First-principles data

PBEsol predicts that rock-salt CrN (Fm-3m) (remark: not the ground state) has a V/N of 8.3 Å^3/atom. In the lab, it shows a volume of 8.92 Å³/atom (diffraction).